Compound & Space group & Theory & Remark & Result & measured \\
\hline
LiCrS2 & P-3m1, No. 164 & r2SCAN & - & largest atomic moment 2.69 μB & ordered moment = 2.26 μB (powder, for Cr, neutron diffraction) \\
MnFeVO5 & C2/c, No. 15 & r2SCAN+U & - & largest atomic moment 4.15 μB; magnetisation 0.00 T; lead of parallel spins over the best other order -103 meV per magnetic atom & - \\
Hf4Fe2In3Sn2 & P2/m & r2SCAN & - & largest atomic moment 1.58 μB; magnetisation 0.00 T; size of the spin polarisation at Fermi level 0.0 %; lead of parallel spins over the best other order -7 meV per magnetic atom & - \\
SnMoF6 & R-3, No. 148 & r2SCAN+U & the magnetic order is undecided & largest atomic moment 1.13 μB; magnetisation 0.18 T; lead of parallel spins over the best other order 0.0 meV per magnetic atom & - \\
SrLaMnO4 & I4mm, No. 107 & r2SCAN & the magnetic order is undecided & largest atomic moment 3.31 μB; magnetisation 0.50 T; size of the spin polarisation at Fermi level 100 %; lead of parallel spins over the best other order 2 meV per magnetic atom & SrLaMnO4 (alloy, I4/mmm): ordered moment = 3.21 μB (for Mn, 20 K, single-crystal neutron diffraction) \\
Rb4CrSe3 & Cc, No. 9 & r2SCAN & - & largest atomic moment 3.35 μB; magnetisation 0.00 T; lead of parallel spins over the best other order -1 meV per magnetic atom & - \\
CsGdZnSe3 & Cmcm & PBE & - & largest atomic moment 6.89 μB; magnetisation 0.00 T; lead of parallel spins over the best other order -4 meV per magnetic atom & - \\
Na3MnNbO5 & P-1, No. 2 & r2SCAN+U & - & largest atomic moment 4.20 μB; magnetisation 0.00 T; lead of parallel spins over the best other order -9 meV per magnetic atom & - \\
MnRuGa2 & Fm-3m & r2SCAN & - & largest atomic moment 3.55 μB; magnetisation 0.73 T; size of the spin polarisation at Fermi level 20 % & - \\
strontium ferrate(VI) & I4_1/amd, No. 141 & r2SCANh & - & largest atomic moment 1.33 μB; magnetisation 0.00 T; lead of parallel spins over the best other order -11 meV per magnetic atom & - \\
CeCrF6 & I4/m, No. 87 & r2SCAN & - & largest atomic moment 2.39 μB & - \\
bismuth manganite & Pc, No. 7 & r2SCAN+U+rVV10 & - & largest atomic moment 3.49 μB; magnetisation 0.75 T; size of the spin polarisation at Fermi level 100 %; lead of parallel spins over the best other order 70 meV per magnetic atom & BiMnO3 (monoclinic perovskite, C2): ordered moment = 3.2 μB (for Mn, 20 K, neutron powder diffraction); BiMnO3 (perovskite): saturation moment per atom = 0.72 μB \\
Mn2ScWO6 & P1, No. 1 & r2SCAN+U & - & largest atomic moment 4.14 μB; magnetisation 0.00 T; lead of parallel spins over the best other order -33 meV per magnetic atom & - \\
MgMnSi2O6 & C2, No. 5 & r2SCAN+U & - & largest atomic moment 4.21 μB; magnetisation 0.00 T; lead of parallel spins over the best other order -20.6 meV per magnetic atom & - \\
RuIrF6 & R-3 & r2SCAN+rVV10 & - & largest atomic moment 0.62 μB; magnetisation 0.12 T; lead of parallel spins over the best other order 0.2 meV per magnetic atom & - \\
MnVO4 & I4_1md, No. 109 & PBE+U & - & largest atomic moment 3.35 μB; magnetisation 0.74 T; lead of parallel spins over the best other order 44 meV per magnetic atom & - \\
VO & P-3m1 & r2SCAN+U & - & largest atomic moment 2.18 μB; magnetisation 0.00 T; lead of parallel spins over the best other order -377.3 meV per magnetic atom & - \\
Ba3Mn2Ni4P6 & I4/mmm, No. 139 & r2SCAN & - & largest atomic moment 3.62 μB; magnetisation 0.00 T; size of the spin polarisation at Fermi level 0.0 %; lead of parallel spins over the best other order -510 meV per magnetic atom & - \\
Li2MnGeO4 & Pmn2_1, No. 31 & r2SCAN+rVV10 & - & largest atomic moment 3.99 μB; magnetisation 0.00 T; lead of parallel spins over the best other order -8 meV per magnetic atom & - \\
AgCrSi2O6 & C2/c, No. 15 & r2SCAN & the magnetic order is undecided & largest atomic moment 2.42 μB; magnetisation 0.32 T; lead of parallel spins over the best other order 0.0 meV per magnetic atom & - \\
LuCrSe3 & Fddd, No. 70 & r2SCAN+rVV10 & - & largest atomic moment 2.93 μB; magnetisation 0.30 T; lead of parallel spins over the best other order 7 meV per magnetic atom & - \\
Mn3FeBeB3 & Pm, No. 6 & r2SCAN & - & largest atomic moment 2.31 μB; magnetisation 1.42 T; size of the spin polarisation at Fermi level 29 %; lead of parallel spins over the best other order 84 meV per magnetic atom & - \\
monoclinic cobalt metavanadate & - & r2SCAN+U & the magnetic order is undecided & largest atomic moment 2.57 μB; magnetisation 0.00 T; lead of parallel spins over the best other order 0.0 meV per magnetic atom & ordered moment = 4.77 μB (for Co, 4 K, neutron powder diffraction), saturation moment per atom = 0.5 μB (powder, in a saturating field, 2 K, SQUID-VSM) \\
MnFe3Co4 & Im-3m, No. 229 & PBE & - & largest atomic moment 3.02 μB; magnetisation 2.30 T; size of the spin polarisation at Fermi level 12 %; lead of parallel spins over the best other order 119 meV per magnetic atom & - \\
TcO(SeO4)·H2O & C2, No. 5 & r2SCAN & - & largest atomic moment 1.15 μB; magnetisation 0.00 T; lead of parallel spins over the best other order -333 meV per magnetic atom & - \\
Sc2MgMn3P3 & Amm2 & r2SCAN & - & largest atomic moment 3.41 μB; magnetisation 0.81 T; size of the spin polarisation at Fermi level 52 %; lead of parallel spins over the best other order 9 meV per magnetic atom & - \\
GdPt3P & P4/nmm, No. 129 & r2SCAN & the magnetic order is undecided & largest atomic moment 7.02 μB; magnetisation 0.00 T; size of the spin polarisation at Fermi level 0.0 %; lead of parallel spins over the best other order -2 meV per magnetic atom & - \\
K2LiCuF6 & Fm-3m, No. 225 & r2SCAN & - & largest atomic moment 1.22 μB; magnetisation 0.00 T; lead of parallel spins over the best other order -5.6 meV per magnetic atom & - \\
Cr3CoSb4 & P6_3/mmc, No. 194 & PBE & - & largest atomic moment 2.71 μB; magnetisation 0.03 T; size of the spin polarisation at Fermi level 21 %; lead of parallel spins over the best other order -143 meV per magnetic atom & - \\
CsCr5Se8 & C2/m, No. 12 & r2SCAN & the magnetic order is undecided & largest atomic moment 2.99 μB; magnetisation 0.55 T; lead of parallel spins over the best other order 2.7 meV per magnetic atom & - \\
NiIBr & I4/m & r2SCAN+rVV10 & - & largest atomic moment 1.44 μB; magnetisation 0.00 T; lead of parallel spins over the best other order -55.9 meV per magnetic atom & - \\
tavorite-type iron fluorosulfate & C2/c, No. 15 & r2SCAN & - & largest atomic moment 3.95 μB; magnetisation 0.00 T; lead of parallel spins over the best other order -84 meV per magnetic atom & ordered moment = 4.32 μB (for Fe, 2 K, neutron powder diffraction) \\